lanthanum copper oxide LaCuO3 [Pbcm, #57] by HSE06 → mean atomic volume 14 Å³ per atom [experiment: LaCuO3 (P4/mmm): volume = 11.59 Å³/atom (diffraction)]
Ag8Zn2Ga [C2/m], (001) surface, 12.2 Å film by SOGGA (remark: doubtful: it includes the strain energy of another functional's geometry) → surface formation energy 1.3 J m-2
platinum palladium arsenide PtPd5As [P4/mmm, #123] by r²SCAN → cell length a 3.950 angstrom, unit-cell edge length c 7.017 angstrom
TaAu5 [C2/m], (110) surface, 11.1 Å film by HSE06 → workfunction 4.9 eV
InGaSeTe [P3m1, #156] by PBEsol+D3 (remark: doubtful: it includes the strain energy of another functional's geometry) → ΔHf -0.4 eV per atom
V-Mo compound V4Mo5 [C2/m, #12], Va_V (q = 0) center (site 1 of 2), cell size N_atoms = 36 by HSE06 → N(E) within ~0.4 eV of EF 0.598 states/eV per atom
cadmium mercury zinc sulfide CdHg4ZnS6 [Cm, #8], (010)-oriented surface, 12.2 Å thin film by HISS → theoretical Eg (direct) 2.038 eV
VPt3S8 [P-3m1] by vdW-DF-cx → N(E) within ~0.4 eV of EF 0.274 states/eV per atom, near-EF spin polarization 64.86 %, highest spin magnetic moment among all atomic sites 1.206 Bohr magnetons